First-principles data

1. monoclinic Ta2Nb4AsP5 (space group #8), -0.5% uniaxial deformation along [001]: DFT-PBE largest P–ligand distance in the first coordination shell 2.566 angstrom, strain averaged over the two transverse directions 0.178 %
2. Sn5S3Se7 (space group Cm), +2.4% biaxial strain in the (010) plane, other dimensions held: B3LYP computed band gap 1.6 eV
3. trigonal ordered CdSe0.5Te0.5 (space group #156): GW (G0W0@PBE) computed smallest direct gap 0.851 eV
4. orthorhombic CoNiAl2 (space group #65), (001)-plane biaxial strain: +1%: PET-OMat-S (machine-learned potential) average volume per atom 12 A^3/atom
5. orthorhombic ordered Al0.5Ga0.5As (space group #31): DFT-PBEsol average volume per atom 23 A^3/atom
6. rhombohedral GaP (space group #166), (0001)-plane biaxial strain: +1.5%: DFT-PBEsol (remark: doubtful) static k value 14; vs experiment: unstrained GaP (zincblende, F-43m): static permittivity = 11.1 (300 K)
7. InAlPSb (space group R3m), +2% biaxial strain in the (0001) plane: DFT-HSE06 computed band gap 0.5 eV
8. post-perovskite CaIrO3, at 16 GPa: DFT-r2SCAN (remark: doubtful) density of states N(E) averaged over approximately E_F ± 0.2 eV 0.302 states/eV per atom, max. atomic spin moment m_s 0.602 μB
9. tetragonal ordered Zr0.75Hf0.25O2 (space group #115), under biaxial strain of +2% in the (001) plane, other dimensions fixed: DFT-PBEsol (remark: doubtful) orientationally averaged effective hole mass (harmonic average) 1.374 mₑ
10. tetragonal ThCr2Si2 (space group #139), under biaxial strain of +3% in the (001) plane, other dimensions fixed: DFT-PBEsol magnetic moment 0.0 μ_B/atom
11. Rb2AgInCl6 double perovskite (space group #225): HSE06@PBE computed band gap 2.2 eV
12. tetragonal Ca2Au2Pb (space group #127), +1% uniaxial deformation along [110]: MACE-MPA-0 (machine-learned potential) average volume per atom 26 A^3/atom; vs experiment: unstrained Ca2Au2Pb (P4/mbm): volume = 24.72 Å³/atom (293 K, diffraction)
13. monoclinic TiPdSi2 (space group #11), [001], [010] shear strain component = +1.2%: DFT-PBEsol mean nearest-neighbour (NN) spacing 2.419 angstrom, smallest first-neighbour distance of titanium 2.554 angstrom, largest Ti–ligand distance in the first coordination shell 2.737 angstrom
14. rhombohedral HgZnSSe (space group #160), at 4 GPa: optB88-vdW (remark: without LO-TO splitting) ω_max(Γ) 311 1/cm
15. cubic LiH (space group #225): DFT-HSE06 computed smallest direct gap 3.976 eV
16. hexagonal Cs6K3MnSb4 (space group #194): DFT-PBE average volume per atom 45 A^3/atom
17. trigonal MnZnS2 (space group #164): DFT-PBEsol (remark: not the ground state) average volume per atom 16 A^3/atom
18. BAlN2 (space group P-4m2), -1% biaxial strain in the (001) plane: DFT-PBEsol (remark: doubtful) orientationally averaged effective hole mass (harmonic average) 0.715 mₑ
19. orthorhombic Ge2N2O (space group #36), -1.2% uniaxial deformation along [001]: PBE+D3 orientationally averaged effective hole mass (harmonic average) 1.781 mₑ
20. vacancy-ordered double perovskite Rb2WCl6: optB86b-vdW density of states N(E) averaged over approximately E_F ± 0.2 eV 1.164 states/eV per atom
21. rhombohedral PbTiCl6 (space group #146): PBE+D3(BJ) formation energy from the elements -1.5 eV per atom
22. monoclinic CoNiSi2 (space group #4): r2SCAN+rVV10 (remark: doubtful: it includes the strain energy of another functional's geometry) formation energy from the elements -0.5 eV per atom
23. cubic Sr3NCl3 (space group #221): HSE03 computed band gap 1.8 eV
24. tetragonal LaLuAl2O6 (space group #121), (001)-plane biaxial strain: +2%: DFT-PBEsol CBM effective mass 0.76 mₑ